DFT results

1. Hf1 O6 Pb2 Ti1 in Imm2: PBE+U calculated bandgap 2.71 eV
2. NaAuBr3 in C2/m, +3.38% shear strain between [001] and [010]: HSE06 (remark: doubtful: the step to a band edge, which was taken from another method's bands, may not hold here) calculated bandgap 0.79 eV
3. wurtzite GaN in P63mc: PBEsol calculated bandgap 1.58 eV [experimental value: band gap = 3.4 eV (hexagonal)]
4. Ga2 In1 N4 Sc1 in Pm: GLLB-SC calculated bandgap 2.61 eV
5. WMoSe4, sheet: SCAN calculated bandgap 1.56 eV
6. Co2 O3 Sr1 in Cmmm, nonmagnetic calculation: SCAN calculated bandgap 0.00 eV
7. Cd1 O4 Zn3 in Amm2: HSE06@PBE calculated bandgap 1.75 eV [experimental value: Cd1 O4 Zn3 (alloy, P63mc): band gap = 2.46 eV (film, near-band-edge luminescence)]
8. Bi1 I6 Sb1, 2D sheet, uniaxial Δa/a0 = +1%, with a the shortest lattice vector: r2SCAN calculated bandgap 2.56 eV
9. bismuth tetroxide in P42/mnm, rutile-type starting structure: PBEsol calculated bandgap 0.00 eV [experimental value: BiO2 (monoclinic, C2/c): optical gap = 2.0 eV (powder, UV-Vis diffuse reflectance)]
10. potassium hexafluorotitanate(IV) in P-3m1, +1.5% shear, axes [11-20] and [1-100]: PBEsol calculated bandgap 5.00 eV
11. SiO2 in P6222: HSE06@PBE calculated bandgap 7.62 eV [experimental value: SiO2 (amorphous, fused silica): band gap = 9.0 eV (298 K)]
12. h-boron nitride in P63/mmc, at p = 6 GPa: PBE0 calculated bandgap 4.91 eV [experimental value: BN (hexagonal, P63/mmc) at ambient pressure: band gap = 6.4 eV (approximate)]
13. As1 I1 In1 Sc1 in P-6m2, at the lattice parameters of InGaAsI: rev-vdW-DF2 calculated bandgap 0.00 eV
14. Al1 N2 O8 Sc1 in C2: SCAN calculated bandgap 4.45 eV
15. Mo1 S1 Se1 in P-6m2, +1.5% (0001) biaxial strain, out-of-plane dimension fixed: GW (G0W0@PBE) calculated bandgap 0.84 eV [experimental value: Mo1 S1 Se1 (P3m1): band gap = 1.96 eV (film, 1 layer, 13 K, scanning tunnelling spectroscopy)]
16. Ge1 N4 Si1 Zn2 in Pc, biaxially strained by +0.5% in the (100) plane: HSE06@PBE calculated bandgap 3.84 eV
17. PdAu2Bi in P3m1, at 8 GPa: r2SCAN calculated bandgap 0.00 eV
18. alpha-alane (aluminium hydride): PBE calculated bandgap 2.20 eV [experimental value: optical gap = 3.72 eV (powder, UV-vis diffuse reflectance absorption edge)]
19. Pb2 S5 Sc2, 2D sheet: LAK calculated bandgap 1.28 eV
20. Ba1 Cs2 I6 Sn1 in P4/m, biaxially strained by -0.5% in the (001) plane: HSE06@PBE calculated bandgap 2.12 eV
21. ruthenium(III) bromide in P63/mcm, +2.4% (0001) biaxial strain, out-of-plane dimension fixed: optB88-vdW calculated bandgap 0.00 eV
22. Co4 Ge1 Si3 in R3, +1.5% (0001) biaxial strain, out-of-plane dimension fixed: HSEsol calculated bandgap 0.00 eV
23. MgSiAs2 in R-3m, +3% biaxial strain in the (0001) plane, other dimensions held: PBE calculated bandgap 0.00 eV [experimental value: unstrained MgSiAs2 (I-42d): optical gap = 1.83 eV (at an unstated temperature)]
24. Ge3 Se2 Sn2 Te3 in I4mm, at p = 2 GPa: r2SCAN calculated bandgap 0.24 eV